tetragonal PbTiO3 (P4mm): calculated and measured properties

### Lattice thermal conductivity at 300 K
| source | value | notes |
|---|---|---|
| Boltzmann equation in the hybrid HSE06, by the Boltzmann equation in HSE06 | 5.2 W/(m K) | calculated |
| PBEsol | 4.719 W/(m K) | calculated |
| Boltzmann equation in r2SCAN+U | 5.71 W/(m K) | calculated |
| Boltzmann equation in r2SCAN | 5.7 W/(m K) | calculated |
| r2SCAN | 5.661 W/(m K) | calculated |
| Boltzmann equation in PBEsol | 4.75 W/(m K) | calculated |
| lab | 2 W/(m K) | thermal conductivity, single crystal |
| lab | 5.03 W/(m K) | thermal conductivity, 300 K |

### Formation energy
| source | value | notes |
|---|---|---|
| r2SCAN+rVV10, corrected for spin-orbit coupling | -2.537 eV/atom | calculated |
| HSE06+D3 | -2.403 eV/atom | calculated |
| HSE06 | -2.376 eV/atom | calculated |
| r2SCAN, corrected for spin-orbit coupling | -2.479 eV/atom | calculated |
| LDA | -2.588 eV/atom | calculated |
| PBE | -2.316 eV/atom | calculated |
| PBEsol | -2.405 eV/atom | calculated |
| r2SCAN | -2.554 eV/atom | calculated |
| r2SCAN+D4 | -2.597 eV/atom | calculated |
| revPBE+D3 | -2.261 eV/atom | calculated |
| TPSS | -2.383 eV/atom | calculated |
| MS2 | -2.385 eV/atom | calculated |
| rev-vdW-DF2 | -2.481 eV/atom | calculated |
| PBE0 | -2.401 eV/atom | calculated |
| lab | -1198.7 kJ/mol, or -2.4847 eV/atom | formation enthalpy, macedonite, 298.15 K |
| lab | -286.5 kcal/mol, or -2.485 eV/atom | formation enthalpy, distorted CaTiO3 type, 298 K |
| lab | -1145.2 kJ/mol, or -2.3738 eV/atom | formation enthalpy, tetragonal, 298 K |

### C66
| source | value | notes |
|---|---|---|
| r2SCAN | 103 GPa | calculated |
| lab | 104 GPa | Brillouin scattering |